Computed values

[r²SCAN] C6NbTa3Ti2 (space group P3m1): DOS within ~0.4 eV of EF = 0.300 states/eV per atom
[MACE-MPA-0 (machine-learned potential)] PbHgSn2Se4 (space group Pmmm): heat of formation = -0.4 eV/atom
[r²SCAN] TiNb2Mo3 (space group Amm2): DOS within ~0.2 eV of EF = 0.959 states/eV per atom, ħω_p (directional average) = 6.213 eV, directionally averaged resistivity–mean free path product = 7.038 10⁻¹⁶ Ω m²
[SevenNet-0 (machine-learned potential)] Ag2Cu6Ge (space group Imm2): G_VRH = 26.87 GPa, Hill Young's modulus EH = 74.71 GPa, Γ-point frequency of the computational cell's topmost phonon branch = 204.8 1/cm, ΔE_mix vs. I4/mmm Cu8Ge and I4/mmm Ag8Ge = 49.56 meV/atom, Voigt-Reuss-Hill Poisson ratio ν_VRH = 0.390, longitudinal wave velocity of the polycrystalline aggregate = 4.082 km s⁻¹
[PBEsol] LaMoN3 (space group Cmcm): lowest zone-center optical phonon frequency (negative if imaginary) = 79.46 1/cm
[PET-MAD-S 1.6+D3(BJ) (machine-learned potential)] BiLiNa2 (space group P6_3/mmc): G_VRH = 17.93 GPa, Hill Young's modulus EH = 42.14 GPa, C11 = 50.83 GPa, C12 = 9.88 GPa, C13 = 4.66 GPa, C33 = 54.58 GPa
[PBEsol] alpha′-Ag3In (space group Pm-3m), -1% uniaxial strain along [111] (remark: doubtful: the k-mesh, or the interpolation on it, may be too coarse): strain energy = 0.036 meV/atom, uniaxial stress σ (positive in tension) = -0.497 GPa
[HISS+SOC] AgO3Sb (space group C2/m): volume per atom = 14 A^3/atom; vs measured: AgO3Sb (Fd-3m): volume = 13.44 Å³/atom (298 K, diffraction)
[PBEsol] TiCu4 (space group I4/m): lowest zone-center optical phonon frequency (negative if imaginary) = 164.6 1/cm, phonon-induced electrical resistivity parallel to the basal plane at 300 K = 24.71 uOhm cm, c-axis ρe-ph at 300 K = 12.92 uOhm cm, electron-phonon mass enhancement parameter λ = 0.150, mean free path of electrons at 300 K = 12.42 nm
[MS-B86bl] Al4As3Sb (space group R3m): hole effective mass (harmonic mean over directions) = 0.279 m_e
[LDA] AlPt2Sc (space group P6_3/mmc): DOS within ~0.2 eV of EF = 0.597 states/eV per atom
[r²SCAN] CdSb2Sr2 (space group Cmc2_1), -0.5% uniaxial strain along [001] (remark: without LO-TO splitting): top zone-centre optical mode = 154 1/cm